1. AlPt2Cd (P4/mmm): r²SCAN V/N 16 Å³ per atom
2. CTe2 (carbon ditelluride) (Pbcn), at 0.5 GPa: HSE06+D3 a-axis lattice constant 6.422 angstrom, unit-cell parameter b 8.308 angstrom, unit cell dimension c 7.804 angstrom, mass density 4.263 g/cm3, mean nearest-neighbour (NN) spacing 1.895 angstrom, distance from carbon to the closest atom in its first coordination shell 1.895 angstrom
3. Au2GeS3 (Imm2): PET-OMat-S (machine-learned potential) V/N 23 Å³ per atom
4. BaCaCd4As4 (Cmmm): r²SCAN strong-absorption onset (α = 10 μm⁻¹) 1.540 eV, optical reflectance for 589 nm light 43.62 %, refractive index n (λ = 589 nm) 4.296, imaginary part of the refractive index at 589 nm 1.559, refractive index n (λ = 193 nm) 0.963, imaginary part of the refractive index at 193 nm 2.076
5. Zr8Mg (P6/mmm): GGA-PBEsol (remark: without LO-TO splitting) highest optical phonon frequency at Γ 232 cm⁻¹
6. TiNi2Pt (P4/mmm): r²SCAN mass density 11.77 g/cm3, mean nearest-neighbour (NN) spacing 2.618 angstrom, a-axis lattice constant 3.710 angstrom, unit cell dimension c 3.694 angstrom, mean distance between the platinum site and the 12 closest atoms 2.620 angstrom
7. RuLiO3 (R-3m): GGA-PBEsol V/N 12 Å³ per atom
8. RhCoMo4 (F-43m): TPSS (remark: doubtful: it includes the strain energy of another functional's geometry) heat of formation 0.5 eV/atom
9. InLi2ICl2 (I-42m): AM05 (remark: doubtful: it includes the strain energy of another functional's geometry) heat of formation -1.3 eV/atom
10. La5CSe4 (I4): SevenNet-0 (machine-learned potential) heat of formation -1.7 eV/atom
11. Heusler AlCu2Ti, -1.2% biaxial strain in the (111) plane: GGA-PBEsol V/N 13 Å³ per atom; vs observed: unstrained AlCu2Ti (Fm-3m): volume = 13.66 Å³/atom (diffraction)
12. ordered Ta0.25Nb0.75C (Pm-3m): r²SCAN electronic DOS in a window of about ±0.2 eV centered on the Fermi energy 0.332 states/eV per atom